Calculated properties

1. Pb2NaO6I (P2_1/c): DD-RSH-CAM computed widest gap near the Fermi level 5.391 eV, computed gap between filled and empty levels 5.391 eV
2. calcium tellurate (CaTeO4) (Pbcn): r²SCAN+D3(BJ) computed widest gap near the Fermi level 3.210 eV, computed gap between filled and empty levels 3.210 eV
3. PbBrI (Pnma), Sr substituting for Pb, 1 in 8: HSE06 computed widest gap near the Fermi level 3.577 eV, computed gap between filled and empty levels 3.577 eV
4. ilmenite-type ZnGeO3 (R-3), Au substituting for Ge, 1 in 8: HSE06 computed widest gap near the Fermi level 2.165 eV, computed gap between filled and empty levels 2.165 eV, net spin moment of the cell 1 μB, largest spin moment on one atom 0.387 μB
5. Bi2S2Se, freestanding sheet: r²SCAN+D4 computed widest gap near the Fermi level 1.436 eV, computed gap between filled and empty levels 1.436 eV
6. ordered CuIn0.75Al0.25O2 (P-3m1), V_In^{0} center (site 2 of 2), supercell size: 48 atoms: PBEsol computed widest gap near the Fermi level 0.345 eV, computed gap between filled and empty levels 0.000 eV
7. YGaAl6N8 (P-42m), Ca substituting for Y, 1 in 4: HSE06 computed widest gap near the Fermi level 3.367 eV, computed gap between filled and empty levels 0.000 eV, net spin moment of the cell 1 μB, largest spin moment on one atom 0.119 μB
8. ordered Ga0.5Al0.5As (Pm): GW (G0W0 from r²SCAN) computed widest gap near the Fermi level 1.907 eV, computed gap between filled and empty levels 1.907 eV
9. ordered SrS0.2Se0.8 (I4/mmm): HSE06 computed widest gap near the Fermi level 3.121 eV, computed gap between filled and empty levels 3.121 eV
10. H2VO3 (C2/c): HSE06+D3(BJ) (remark: doubtful) computed widest gap near the Fermi level 3.135 eV
11. Sn4Cu8Be4PS15 (Cm): HSE06 computed widest gap near the Fermi level 0.723 eV, computed gap between filled and empty levels 0.000 eV
12. ordered W0.25Mo0.75SeTe (Pmm2), Se_Te^{0} center (next to 1 Mo and 2 W), supercell size: 24 atoms: r2SCAN computed widest gap near the Fermi level 0.906 eV, computed gap between filled and empty levels 0.906 eV
13. tetragonal LaVO4 (I41/amd): TASK computed widest gap near the Fermi level 4.065 eV, computed gap between filled and empty levels 4.065 eV [expt.: LaVO4 (P21/c): optical gap 3.4 eV (roughly, from a Tauc plot that assumes an indirect gap, at room temperature, by diffuse reflectance, on a polycrystal)]
14. wurtzite-stannite Cu2MgSiSe4, In_Si center, 1 out of 4: LDA computed widest gap near the Fermi level 0.625 eV, computed gap between filled and empty levels 0.000 eV
15. SrNbNO2 (P4mm): RS-DDH computed widest gap near the Fermi level 3.371 eV, computed gap between filled and empty levels 3.371 eV [expt.: SrNbNO2 (alloy, I4/mcm): band gap 1.9 eV (optical absorption edge)]
16. ordered Y3Sc0.5Al0.5N4 (P2/m), V_Y^{0} center (site 3 of 4), supercell size: 32 atoms: r²SCAN+D3(BJ)-ATM computed widest gap near the Fermi level 1.087 eV, computed gap between filled and empty levels 0.000 eV